First-principles data

Crystal & Symmetry & Case & measured & Theory & Remark & Cell volume per atom [Å³ per atom] \\
\hline
InGaAlAs$_{3}$ & Pmm2, No. 25 & ε_[001] = +0.75%, uniaxial & - & PET-MAD-S 1.6+D3(BJ) (machine-learned potential) & - & 24.3 \\
Mg$_{2}$PCl & R3m, No. 160 & - & - & PBE+D3(BJ) & - & 24.4 \\
TaW2Mo & P2/m & -2% uniaxial strain along [010] & - & PBE & - & 16.3 \\
ordered Sn$_{0.125}$Ge$_{0.625}$Si$_{0.25}$ & R3m, No. 160 & (0001) biaxial strain, ε = +0.75% & - & PBE & - & 24.6 \\
ZrNbN$_{2}$ & P$\bar{6}$m2, No. 187 & (0001) biaxial strain, ε = -0.5% & - & optB88-vdW & - & 11.4 \\
Zr$_{2}$InSe$_{3}$ & P$\bar{3}$m1, No. 164 & - & - & PET-OMat-S (machine-learned potential) & - & 24.7 \\
PbCdS2 & P4/mmm & - & - & r2SCAN+rVV10 & - & 23.2 \\
B2 LaHg & - & (001) biaxial strain, ε = -1.5% & unstrained LaHg (Pm-3m): volume 28.25 Å³/atom (diffraction) & PBEsol & - & 28.1 \\
W$_{2}$CrMoO$_{12}$ & Imm2, No. 44 & - & - & PBE & doubtful: it relaxed to a cell whose proportions differ from the given one's by over 8% & 14.7 \\
cuprite Cu$_{2}$O & - & - & volume 12.97 Å³/atom (diffraction) & PBEsol+D3(BJ) & - & 12.3 \\
TiVO4 & P-421m & +3% biaxial strain in the (100) plane & - & PBEsol & - & 10.3 \\
Au$_{5}$HCl$_{4}$ & I4/mmm, No. 139 & P = 4.5 GPa & - & r2SCAN+D3(BJ) & - & 20.4 \\
CuPt-ordered InGaP2 & R3m & at 4.5 GPa & - & GFN1-xTB (tight binding) & - & 22.8 \\
ordered Ga$_{0.25}$Al$_{0.75}$N & P$\bar{4}$3m, No. 215 & - & - & LDA & - & 10.5 \\
Ge & Ia$\bar{3}$, No. 206 & - & Ge (Fd-3m): volume 22.63 Å³/atom (diffraction) & PBE & - & 22.6 \\
Nd2NiO4 & I4/mmm & at 3 GPa & Nd2NiO4 (I4/mmm) at ambient pressure: volume 12.96 Å³/atom (diffraction) & PBE & not the ground state & 12.5 \\
CuAlTe$_{2}$ & P3m1, No. 156 & P = 6 GPa & - & PBEsol & - & 24.8 \\
Ag2AlGaS4 & I-4 & - & - & PET-OMAD-S+D3(BJ) (machine-learned potential) & - & 20.2 \\
AuSn$_{8}$Sb & C222, No. 21 & - & - & PBE & - & 28.3 \\
Li3PS4 & I-42m & -1% uniaxial strain along [110] & - & RPBE+D3 & - & 19.1 \\
2H-InAs & - & (0001) biaxial strain, ε = -2% & unstrained InAs (F-43m): volume 27.79 Å³/atom (diffraction) & GFN1-xTB (tight binding) & - & 27.5 \\
GdVO4 & I41/amd & -2% biaxial strain in the (110) plane & unstrained GdVO4 (I41/amd): volume 13.86 Å³/atom (293 K, diffraction) & PET-OMat-S (machine-learned potential) & - & 14.0 \\
ordered Si$_{0.5}$Ge$_{0.5}$ & Cm, No. 8 & - & - & Tersoff (force field) & - & 21.3 \\
Na$_{2}$Cu$_{2}$SeTe & P4mm, No. 99 & - & - & r²SCAN & - & 20.6 \\
PbHgTe$_{2}$ & R$\bar{3}$m, No. 166 & P = 1 GPa & - & r²SCAN & - & 30.8 \\
CuGe$_{3}$Te$_{4}$ & Cmmm, No. 65 & ε_[001] = -0.8%, uniaxial & - & CHGNet 0.3.0 (machine-learned potential) & - & 25.4 \\
Pt$_{2}$Si & P$\bar{6}$2m, No. 189 & P = 5 GPa & Pt2Si (I4/mmm) at ambient pressure: volume 15.49 Å³/atom (diffraction) & PBEsol & - & 14.1 \\
Ge3Si5 & Cm & +1% uniaxial strain along [100] & - & PBEsol & - & 21.1 \\
TaSi & P6$_{3}$/mmc, No. 194 & - & - & LDA & - & 20.1 \\
In2GaAlN4 & P21 & - & - & PET-MAD-S 1.6 (machine-learned potential) & - & 13.0 \\
SiO$_{2}$ & Ima2, No. 46 & - & SiO2 (P3221): volume 12.56 Å³/atom (298 K, diffraction) & PBEsol & - & 18.1 \\
Ag2PNS4 & Cm & - & - & PBE+D3(BJ) & - & 18.6 \\